Simulation summary

Ga3Au2Mg4 (space group P-1) by DFT-r2SCAN => reflectance (λ = 450 nm) 73 %, reflectance (λ = 550 nm) 73 %, reflectance (λ = 633 nm) 72 %, reflectance (λ = 650 nm) 72 %
Sn2CuLa8 (space group C2/m) by DFT-r2SCAN => n(La 5d) per atom summed over filled states 2.3, centroid of the occupied La 5d PDOS (E_F = 0) -1.30 eV, n(La 4f) per atom summed over filled states 0.1, centroid of the occupied La 4f PDOS (E_F = 0) -1.00 eV, n(Cu 3d) per atom summed over filled states 9.6, centroid of the occupied Cu 3d PDOS (E_F = 0) -3.24 eV
ThBi2 (space group P4/nmm) by r2SCAN+rVV10 => atomic volume 31.7 Å^3/atom [experimental value: volume 31.27 Å³/atom (diffraction)]
Ag2RbPSe4 (space group I222) by r2SCAN+rVV10 => NN P–Se separation 2.22 Å, NN Ag–Se separation 2.57 Å, NN Rb–Se separation 3.40 Å